Simulation summary

| Crystal | Symmetry | Case | Functional | Remark | Result | measured |
|---|---|---|---|---|---|---|
| YAuZn | I4mm | - | r2SCAN+rVV10 | doubtful | electronic density of states near the Fermi level (within about 0.4 eV) 0.424 states/eV per atom | - |
| gallium telluride | - | two-dimensional crystal | HSE06@PBE | - | EA 3.53 eV | - |
| YNiCo | Imma | - | RPBE | doubtful: it includes the strain energy of another functional's geometry | formation energy from the elements -0.24 eV per atom | - |
| BaSrHf2O6 | P4/mmm | - | PET-OMat-S (machine-learned potential) | - | atomic volume 14.5 Å^3/atom | - |
| VWFe4Al2 | P4/mmm | 1/1 superlattice | PET-OMat-S (machine-learned potential) | - | atomic volume 12.1 Å^3/atom | - |
| MgCdSeS | I212121 | 1/1 superlattice | PET-OMAD-S (machine-learned potential) | - | K0 53 GPa | - |
| indium monotelluride | - | two-dimensional crystal, two monolayers stacked with a 180° twist, tellurium above tellurium | PBE+D3 | - | ionization potential 5.19 eV | - |
| Al2PAs | R3m | - | PBEsol | - | atomic volume 21.6 Å^3/atom | - |
| indium(III) telluride | - | two-dimensional crystal, bilayer, 0° twist, Te atop Te | LDA | - | E_vac − EF 5.50 eV | - |
| Bi2Te3 | - | sheet, two layers, turned 180°, Te over Te | PBE+D3(BJ) | - | cell length a 4.338 Å; mean nearest-neighbour (NN) spacing 3.089 Å; separation of the outermost nuclei along the surface normal 18.90 Å; center-to-center interlayer distance 11.32 Å | - |
| InGaP2 | Pmc21 | 1 + 1 superlattice | PBE | - | average bond length from Ga to its 4 closest atoms 2.404 Å | - |
| ordered W0.5Mo0.5N | P63/mmc | - | PBEsol | - | atomic volume 9.9 Å^3/atom | - |
| Ba2F2IBr | P21/m | 2/2 superlattice | PBE | - | average electronic part of the relative permittivity 3.420; direction-averaged n(0) 1.849 | - |
| NbSSe | P-6m2 | - | PBE+D3(BJ) | doubtful | electronic density of states near the Fermi level (within about 0.4 eV) 0.692 states/eV per atom | - |
| AgAu | P3m1 | 2/2 superlattice | TPSS | doubtful | electronic density of states near the Fermi level (within about 0.4 eV) 0.270 states/eV per atom | - |
| TaWSe2S2 | P-6m2 | 2/2 superlattice | r2SCAN+rVV10 | - | formation energy from the elements -0.94 eV per atom | - |
| TiRuRhCo | Pmmm | - | LDA | - | calculated bandgap energy 0.00 eV | - |
| CsRbSn2Br6 | P4/mmm | 2 + 2 superlattice | PBE | - | atomic volume 40.9 Å^3/atom | - |
| lead chloride | - | two-dimensional crystal | LDA | - | EA 4.35 eV | - |
| Hg2TeSe | P3m1 | 2 + 2 superlattice | Stillinger-Weber (force field) | - | atomic volume 30.8 Å^3/atom | - |
| Na2TaNbO6 | R3 | - | PBE | - | formation energy from the elements -2.58 eV per atom | - |
| Cd2ZnHgSe2Te2 | Pm | 1/1 superlattice | PBE | - | formation energy from the elements -0.45 eV per atom | - |
| ordered Zr0.5Ti0.5Cl4 | P-1 | 2/2 superlattice | PBE+D3(BJ) | - | density 2.703 g/cm3; mean nearest-neighbour (NN) spacing 2.325 Å; cell length a 6.208 Å; unit cell dimension b 7.289 Å; c lattice constant 11.72 Å; average bond length from Ti to its 6 closest atoms 2.380 Å | - |
| Pt2SeSTe2 | P3m1 | 2/2 superlattice | LDA | doubtful: it includes the strain energy of another functional's geometry | formation energy from the elements -0.43 eV per atom | - |
| tungsten diselenide | - | two-dimensional crystal, bilayer, 0° twist, Se at the hollow site | HSE06@PBE | - | ionization potential 5.18 eV | - |
| ErSc | P-6m2 | - | r2SCAN+D3(BJ)-ATM | - | magnetic moment per atom 1.98 μB/atom | - |
| copper gallium oxide | P3m1 | - | MACE-MPA-0 (machine-learned potential) | - | atomic volume 12.7 Å^3/atom | CuGaO2 (R-3m): volume 11.32 Å³/atom (diffraction) |
| TaNbCN | Pmm2 | 1/1 superlattice | PBE | - | formation energy from the elements -0.71 eV per atom | - |
| tantalum diselenide | - | two-dimensional crystal, bilayer, 0° twist, Se atop Se | LDA | - | E_vac − EF 5.67 eV | - |
| Sb2Se2Te | - | two-dimensional crystal, bilayer, parallel stacking, Se over Te | PBE+D3(BJ) | doubtful | EA 4.14 eV | - |
| tungsten ditelluride | - | two-dimensional crystal, bilayer, 0° twist, Te atop Te | rev-vdW-DF2 | - | ionization potential 4.89 eV | - |
| HgZnSeS | P3m1 | - | HSEsol | - | calculated bandgap energy 1.13 eV | - |